At the PBE+D3(BJ) level, Al2Te3 (aluminum telluride) (space group P-3m1, trigonal) shows a unit cell dimension a of 3.980 Å, a c of 9.692 Å, a density of 5.454 g/cm^3, an average nearest-neighbor distance of 2.742 Å, a minimum distance from Al to its nearest neighbors of 2.689 Å and a maximum first-shell Al–neighbour separation r_max of 2.952 Å. In the lab, Al2Te3 (defect wurtzite) shows a density of 4.5 g/cm³.

At the PET-OMat-S (machine-learned potential) level, ω-Nb (space group P6/mmm) (remark: without LO-TO splitting) shows a highest Γ-point phonon frequency of 188 cm^-1.

At the PBEsol level, Ta2Al3C4 (space group P63/mmc, hexagonal) (-2% isotropic strain within the (11-20) plane) shows a density of states N(E) averaged over approximately E_F ± 0.4 eV of 0.135 states/eV per atom, a ΔE vs. the undeformed cell of 12.02 meV atom⁻¹ and a mean in-plane stress σ_∥ (positive = tensile) of -8.749 GPa.

At the PBE+D3(BJ) level, ZrSn3S4Se4 (space group P3m1, trigonal) (+1.2% isotropic strain within the (0001) plane) shows a ΔE vs. the undeformed cell of 2.626 meV atom⁻¹ and a mean in-plane stress σ_∥ (positive = tensile) of 1.571 GPa.

According to PBEsol, α-PbF2 (space group Pnma) has a m_e* of 0.88 m₀.

At the PBEsol level, SnBiSbSe4 (space group I-4m2, tetragonal) shows a volume of 27.9 Å3/atom.

At the PBE level, Hf6TaCr3B8 (space group P6/mmm, hexagonal) shows a volume of 12.1 Å3/atom.

According to PBE, In2GaFeTe6 (space group P-6m2, hexagonal) has a density of states N(E) averaged over approximately E_F ± 0.2 eV of 0.598 states/eV per atom, a DOS spin polarization near E_F of -25.55 % and a maximum site-projected spin moment of 2.108 Bohr magnetons.

At the SCC-DFTB (tight binding) level, silicon-XII shows a computed band gap of 0.66 eV. In experiments on Si (phase not stated), the band gap is 1.12 eV (298 K, indirect, bulk).

According to GFN1-xTB (tight binding), Ga3BP4 (space group R3m, rhombohedral) (remark: without LO-TO splitting) has a highest Γ-point phonon frequency of 647 cm^-1.

At the PBE+U level, Eu2GeS4 (space group P21, monoclinic) shows a ΔH_f of -1.67 eV atom⁻¹.

At the r2SCAN level, Mn2FePtNi4 (space group Pmm2, orthorhombic) (+3% isotropic strain within the (010) plane) shows a magnetic moment per atom of 1.66 μB/atom.

At the B3PW91 level, zinc-blende GaP (space group F-43m) shows a computed band gap of 2.72 eV. Experimentally, it has a band gap of 2.24 eV (p-type).

According to PBEsol, Nb3CN2 (space group P-3m1, trigonal) (+1.2% isotropic strain within the (0001) plane) has a volume of 10.8 Å3/atom.

According to PBEsol, RhCo (space group R-3m, rhombohedral) (remark: not the ground state) has a density of states N(E) averaged over approximately E_F ± 0.4 eV of 1.437 states/eV per atom, a DOS spin polarization near E_F of -12.00 % and a maximum site-projected spin moment of 1.558 Bohr magnetons.

According to PBEsol, LaAg2In (space group Fm-3m) (+0.75% biaxial strain in the (110) plane) has a density of states N(E) averaged over approximately E_F ± 0.2 eV of 0.414 states/eV per atom, a ⟨v_F⟩ of 6.110 10⁵ m/s, a ΔE vs. the undeformed cell of 0.945 meV atom⁻¹ and a mean in-plane stress σ_∥ (positive = tensile) of 0.843 GPa.

At the PBEsol level, Ag5CuGaSn (space group Pmm2, orthorhombic) (+1.5% [100] uniaxial strain) shows a density of states N(E) averaged over approximately E_F ± 0.2 eV of 0.281 states/eV per atom.

At the LDA level, HfNbSn2Se8 (space group Cm) (on the lattice of HfNbSn2S8) shows a density of states N(E) averaged over approximately E_F ± 0.4 eV of 0.304 states/eV per atom.

According to r2SCAN, ReMoS2Se2 (space group Pm, monoclinic) (remark: doubtful: it includes the strain energy of another functional's geometry) has a ΔH_f of -0.55 eV atom⁻¹.

At the PET-OMat-S (machine-learned potential) level, α-tungsten (-3% isotropic strain within the (001) plane) shows a volume of 15.6 Å3/atom. Experimentally, unstrained W (Im-3m) has a volume of 15.85 Å³/atom (298 K, diffraction).

At the HSE06@PBE level, anti-Ruddlesden–Popper Ca4As2O (space group I4/mmm) shows a computed band gap of 2.12 eV.

At the r2SCAN level, Ta4NbVN6 (space group P-6, hexagonal) shows a computed band gap of 0.00 eV.

According to MACE-MPA-0 (machine-learned potential), CrZn3As2Cl2 (space group Cmm2, orthorhombic) ([010]–[001] shear strain: +2.25%) has a ΔE vs. the undeformed cell of 0.859 meV atom⁻¹ and a shear stress of 0.575 GPa.

According to r2SCAN, BaSr2V2O6 (space group C2/m, monoclinic) has a maximum site-projected spin moment of 1.710 Bohr magnetons.